With DFT (PBEsol), we obtain for orthorhombic Pb3VN3 (space group Cmcm) (constrained to the Ca3VN3 lattice) a density of states within about 0.4 eV of the Fermi level of 0.350 states/eV per atom.
Calculations on hexagonal SbVP2Br2 (space group P-6m2) with revPBE yield a density of states within about 0.2 eV of the Fermi level of 0.559 states/eV per atom.
With DFT (r2SCAN), we obtain for tetragonal Ba2RuNbO6 (space group P4/mmm) (uniaxial strain ε = +2% along [110]) a mean transverse strain of -0.515 %.
Calculations on MgY2NiCu (space group Cmmm) with PET-OMat-S (machine-learned potential) yield a volume of 21 Å³/atom.
Calculations on δ′-LiAl3 (space group Pm-3m) (+2.25% shear strain between [001] and [110]) with r2SCAN+D3(BJ)-ATM yield a density of states within about 0.2 eV of the Fermi level of 0.291 states/eV per atom, a mean Fermi velocity of 12.42 10⁵ m/s, an energy relative to the unstrained cell of 1.304 meV/atom and a shear stress of 1.329 GPa.
With PET-OMat-S (machine-learned potential), we obtain for tetragonal AgNiO2 (space group P-4m2) a volume of 13 Å³/atom. When AgNiO2 (R-3m) is measured, the volume is 11.45 Å³/atom (diffraction).
With rSCAN, we obtain for a two-dimensional (2D) nanosheet of In2TeSe (ε_biax = +1% in plane) a theoretical band gap of 1.4 eV.
With DFT (r2SCAN), we obtain for hexagonal Y3CCl5 (space group P-62m) (remark: doubtful) a mean electron mass of 0.47 m_e.
With GFN1-xTB (tight binding), we obtain for hexagonal GaAs (space group P6_3/mmc) a volume of 20 Å³/atom. When GaAs (F-43m) is measured, the volume is 22.59 Å³/atom (diffraction).
With PBE+U, we obtain for hexagonal Gd3BWO9 (space group P6_3) a net moment of 1.5 μB/atom.
With DFT (PBE), we obtain for rhombohedral Al2O3 (space group R-3) (-4.5% equibiaxial strain in (0001), other strain components zero) (remark: without LO-TO splitting) a top optical phonon of 803 cm-1. Measurements on unstrained Al2O3 (corundum, R-3c) find a highest zone-centre phonon of 751 cm⁻¹ (ceramic, Raman backscattering).
With DFT (LDA), we obtain for tetragonal BaNi2As2 a volume of 19 Å³/atom.
With DFT (PBE), we obtain for WMo3S8 (space group Pmm2) a hole mass (harmonic mean over directions) of 0.733 m_e.
With PBE+D2, we obtain for rhombohedral InGaSe2 (space group R3m) a mean electron mass of 0.07 m_e.
With DFT (PBEsol), we obtain for TaMoGeSi3 (space group Amm2) (-1.5% biaxial strain in the (001) plane) a density of states within about 0.2 eV of the Fermi level of 0.269 states/eV per atom, an energy relative to the unstrained cell of 8.969 meV/atom and a mean in-plane stress, positive in tension of -6.749 GPa.
Calculations on trigonal GeSiC2 (space group P3m1) with MACE-MPA-0 (machine-learned potential) yield a volume of 11 Å³/atom.